r2SCAN+D4 predicts that γ-glycine (C2H5NO2) has a calculated band gap of 5.56 eV. Experimentally, it has an optical gap of 4.86 eV (UV-vis transmission).
HSE06 predicts that Cu3AsSe4 (I-42m) (+1.5% biaxial strain in the (110) plane) has a calculated band gap of 0.00 eV. In the lab, unstrained Cu3AsSe4 (I-42m) shows a band gap of 0.88 eV (298 K).